compound, symmetry, measured, theory, volume [Å3/atom]
orthorhombic RbCu2VS4 (rubidium copper vanadium sulfide), Ama2, "volume = 22.71 Å³/atom (293 K, diffraction)", GGA-PBE, 24.0
chalcopyrite MgSiP2, I-42d, volume = 20.65 Å³/atom (diffraction), r²SCAN, 20.8
sursassite (Mn2Al3Si3O11(OH)3), -, volume = 9.33 Å³/atom (diffraction), rev-vdW-DF2, 9.2
defect stannite HgIn2Te4, -, HgIn2Te4 (I-4): volume = 33.81 Å³/atom (diffraction), BEEF-vdW, 37.9
antifluorite disodium telluride, -, volume = 32.42 Å³/atom (diffraction), LAK, 32.1
hexagonal Lu-In compound Lu5In3, P6_3/mcm, -, r²SCAN+D3, 26.4
half-Heusler LuPtBi, -, -, RPBE, 25.5
monoclinic Ba6BiB3S12, P2_1/c, "volume = 25.68 Å³/atom (293 K, diffraction)", r²SCAN-L, 25.8
monoclinic copper diphosphide, P2_1/c, volume = 16.14 Å³/atom (diffraction), LAK, 16.8
alpha-lithium iridate, C2/m, -, AM05, 9.0
monoclinic lanthanum orthovanadate, P2_1/c, volume = 13.91 Å³/atom (diffraction), optB88-vdW, 14.0
KEuSiS4, P21, "volume = 24.64 Å³/atom (170 K, diffraction)", AM05, 25.6